[HSE06] CoIrGe2 (Pmn21), +2% uniaxial strain along [010], other dimensions held (remark: doubtful: it relaxed to a cell whose proportions differ from the given one's by over 8%; without LO-TO splitting): highest zone-center phonon frequency = 311 cm-1
[PET-OMat-S+D3(BJ) (machine-learned potential)] γ-indium monoselenide, +1.12% shear strain between [1-100] and [11-20] (remark: without LO-TO splitting): highest zone-center phonon frequency = 221 cm-1; vs measured: unstrained InSe (gamma (layered), R3m): highest zone-centre phonon = 227 cm⁻¹ (Raman)
[r²SCAN] tetragonal In4BiSb2Se (I-42m, #121), -1% biaxial strain in the (100) plane (remark: without LO-TO splitting): highest zone-center phonon frequency = 168 cm-1
[GGA-PBEsol] GeSi10C (P3m1), -3% biaxial strain in the (0001) plane, other dimensions held: energy relative to the unstrained cell = 25.02 meV/atom, mean in-plane stress, positive in tension = -7.692 GPa
[r2SCAN+rVV10] monoclinic LuSc2Co3C6 (C2, #5): density of states within about 0.4 eV of the Fermi level = 0.398 states/eV per atom, energy of mixing from ScCoC2 and LuCoC2 in the Amm2 structure = 6.631 meV/atom
[PET-OMat-S (machine-learned potential)] cubic Ag3TaSe4 (P-43m, #215): bulk modulus = 20 GPa
[r2SCAN+SOC] rhombohedral MgRh5 (R32, #155): formation energy = -0.1 eV/atom
[r²SCAN] monoclinic YSbV2O8 (P2, #3): volume = 15 Å³/atom
[r²SCAN] YScCTe (P-6m2), on the lattice of YScCSe: phonon-limited resistivity at 300 K = 38 μΩ cm
[B3LYP] cubic KRbHgTe (F-43m, #216): calculated band gap = 2.8 eV
[MACE-MPA-0 (machine-learned potential)] rhombohedral ordered Ga0.2Al0.8P0.2Sb0.8 (R3m, #160), +1% biaxial strain in the (0001) plane: energy relative to the unstrained cell = 1.944 meV/atom, mean in-plane stress, positive in tension = 1.107 GPa
[r2SCAN+rVV10] monoclinic SnMo2S5Se (Cm, #8), -3% biaxial strain in the (001) plane (remark: without LO-TO splitting): highest zone-center phonon frequency = 464 cm-1
[r²SCAN] monoclinic Rb2AuAgSe2 (C2/m, #12): lattice constant a = 15.59 Å, lattice constant b = 5.026 Å, lattice constant c = 5.538 Å, density = 4.852 g/cm³, mean distance to the nearest neighbour = 2.792 Å, β of the conventional cell = 90.62 °
[r²SCAN] monoclinic SrLi2GeS2Se2 (C2, #5), +1% biaxial strain in the (001) plane: static dielectric constant = 10
[r2SCAN+rVV10] monoclinic CoFI (P2_1/m, #11): lowest optical phonon at the zone centre (negative if imaginary) = 50.74 cm⁻¹
[HSE06] tetragonal NiCoS2 (P-4m2, #115), +1% uniaxial strain along [100] (remark: doubtful: the cells may be in different spin or electronic states, so their differences needn't come from the stated change): calculated band gap = 0.4 eV
[r2SCAN+rVV10] tetragonal Ni2CuIn (I4/mmm, #139): volume = 13 Å³/atom
[MN15-L] trigonal Pt3Au2Cu (P-3m1, #164), -0.5% uniaxial strain along [1-100]: density of states within about 0.2 eV of the Fermi level = 0.454 states/eV per atom
[HSE06] monoclinic YAgSSe (P2_1, #4): calculated smallest direct gap = 1.936 eV, hole mass (harmonic mean over directions) = 0.514 m_e
[HSE06+D3] tetragonal BCl (P4_2/nmc, #137), at 1.5 GPa: volume = 20 Å³/atom; vs measured: BCl (P42/nmc) at ambient pressure: volume = 22.29 Å³/atom (diffraction)
[r²SCAN] monoclinic Ca2Tl3Al (Cm, #8): density of states within about 0.2 eV of the Fermi level = 0.418 states/eV per atom
[LDA] 1T-VSe2 (P-3m1), +2% uniaxial strain along [0001] (remark: doubtful): lowest optical phonon at the zone centre (negative if imaginary) = 152.1 cm⁻¹
[HSE03] C54 titanium digermanide (Fddd, #70), +0.5% biaxial strain in the (001) plane: density of states within about 0.2 eV of the Fermi level = 0.293 states/eV per atom, energy relative to the unstrained cell = 0.400 meV/atom, mean in-plane stress, positive in tension = 0.932 GPa
[r²SCAN] hexagonal KInGe (P-6m2, #187): density = 3.847 g/cm³, mean distance to the nearest neighbour = 3.009 Å, lattice constant a = 4.529 Å, lattice constant c = 5.503 Å, mean distance from the In site to its 3 nearest neighbours = 2.615 Å